Computed values

Compound; Symmetry; System; Theory; Remark; Result; experimental value
tetragonal ordered Zr0.5Ti0.5WN2; I-4m2, no. 119; -; PBEsol; -; electronic density of states near the Fermi level (within about 0.2 eV) 0.526 states/eV per atom; -
ε-TiH2; I4/mmm; -; LAK; -; average volume per atom 7.3 A^3/atom; volume 7.25 Å³/atom (diffraction)
tetragonal Ni2LuSi2; I4/mmm, no. 139; -; PBEsol; -; average volume per atom 14.1 A^3/atom; -
Pt2Ga3; P-3m1; -; r2SCAN; -; ρ0λ along c 25.80 10⁻¹⁶ Ω m²; -
cubic boron nitride; F-43m, no. 216; ε_biax = +1% in the (111) plane; LDA; -; electron band mass 0.38 m_e; -
TiW2Al; P4/mmm; -; PBEsol; without LO-TO splitting; top zone-centre optical mode 358 cm⁻¹; -
Sc2BGe2; I4/mmm; -; r2SCAN; -; ΔHf -0.18 eV per atom; -
alpha-Sn; Fd-3m; -; PBE; -; electronic density of states near the Fermi level (within about 0.2 eV) 0.081 states/eV per atom; -
trigonal AgTa2; P-3m1, no. 164; keeping the Mo2Ag lattice; EAM (force field); without LO-TO splitting; top zone-centre optical mode 189 cm⁻¹; -
trigonal ordered Mg0.5Cd0.5Se; P3m1, no. 156; -; PBEsol; without LO-TO splitting; top zone-centre optical mode 297 cm⁻¹; -
defect chalcopyrite CdIn2Se4; I-4; -; LDA; -; calculated direct band gap 0.712 eV; smallest direct gap 1.49 eV (β, absorption edge)
HfIr3; Pm-3m; +2.4% biaxial strain in the (001) plane; PBE; -; "electronic density of states near the Fermi level (within about 0.2 eV) 0.685 states/eV per atom; average vF 5.088 10⁵ m/s"; -
Ni2Si; I4/mmm; on the lattice of Pt2Si; LDA; -; "electronic density of states near the Fermi level (within about 0.2 eV) 0.650 states/eV per atom; average vF 4.808 10⁵ m/s; largest atomic spin magnetic moment 0.000 μB"; -
tetragonal AlCuTi; I4mm, no. 107; -; PBEsol; -; Debye temperature (elastic) 486.7 K; -
half-Heusler NiScSb; F-43m, no. 216; at a pressure of 5 GPa; PBEsol; -; average volume per atom 17.6 A^3/atom; -
tetragonal IrAl2; P4/mmm, no. 123; -; PW91; -; electronic density of states near the Fermi level (within about 0.4 eV) 0.322 states/eV per atom; -
cubic InSc3C; Pm-3m, no. 221; keeping the Ti3InC lattice; rev-vdW-DF2; -; "G_Hill 131.5 GPa; Young's modulus (Voigt–Reuss–Hill average) 327.0 GPa; second-order elastic constant C11 423.5 GPa; second-order elastic constant C12 107.3 GPa; second-order elastic constant C44 116.2 GPa; polycrystalline Poisson's ratio ν (Hill average) 0.244"; -
rhombohedral NaNCO; R3m, no. 160; ε_biax = -1% in the (0001) plane; r2SCAN; -; strain along the (0001) plane normal 0.480 %; -
rhombohedral VMoC2; R-3m, no. 166; -; r2SCAN; -; "electronic density of states near the Fermi level (within about 0.2 eV) 0.557 states/eV per atom; average vF 5.171 10⁵ m/s; isotropically averaged Drude plasma energy 6.742 eV; unscreened plasma energy in the basal plane 6.779 eV; intraband plasma frequency ωp (E ∥ c) 6.667 eV; ρ0λ averaged over transport directions 6.117 10⁻¹⁶ Ω m²"; -
body-centered cubic sodium; -; -; RPBE; -; "electronic density of states near the Fermi level (within about 0.2 eV) 0.446 states/eV per atom; average vF 11.22 10⁵ m/s; isotropically averaged Drude plasma energy 6.049 eV; ρ0λ averaged over transport directions 14.49 10⁻¹⁶ Ω m²"; plasma energy 5.91 eV (from optical plasma edge, core polarisation neglected)
trigonal IrRu; P-3m1, no. 164; -; WC; -; "electronic density of states near the Fermi level (within about 0.2 eV) 0.849 states/eV per atom; average vF 5.392 10⁵ m/s"; -
InGaP2; P3m1; -; PET-OMAD-S (machine-learned potential); without LO-TO splitting; top zone-centre optical mode 346 cm⁻¹; InGaP2 (alloy, F-43m): highest zone-centre phonon 372 cm⁻¹ (infrared transmission)
cubic titanium dibromide; Fm-3m, no. 225; -; PBE; -; average volume per atom 24.7 A^3/atom; -
2H-Si0.5Ge0.5; -; ε_biax = +1.2% in the (0001) plane; PBEsol; -; average volume per atom 21.6 A^3/atom; -
ZrNbC2; P4/mmm; 1 + 1 superlattice; PBE+SOC; doubtful: it includes the strain energy of another functional's geometry; ΔHf -0.75 eV per atom; -
rhombohedral barium titanate; R3m, no. 160; +3% [0001] uniaxial strain; LDA; -; calculated band-gap energy 2.33 eV; BaTiO3 (P4mm): band gap 3.2 eV (undoped)
Al2NP; Pmc21; -; PET-OMat-S (machine-learned potential); -; average volume per atom 15.0 A^3/atom; -
hexagonal Mo2TiCN2; P-6m2, no. 187; -; r2SCAN; -; calculated band-gap energy 0.00 eV; -
TaMo2; I4/mmm; -; EAM (force field); -; frequency of the lowest Γ-point optical mode (negative values denote imaginary frequencies) 152.9 cm⁻¹; -
ScInN2; P-4m2; +2.4% uniaxial strain along [001]; r2SCANh; -; calculated band-gap energy 2.26 eV; -
MgZnSn; F-43m; -; LDA; without LO-TO splitting; top zone-centre optical mode 205 cm⁻¹; -
LiZnP; F-43m; -0.5% uniaxial strain along [001]; PBE0; -; calculated band-gap energy 2.58 eV; unstrained LiZnP (F-43m): band gap 2.04 eV (direct)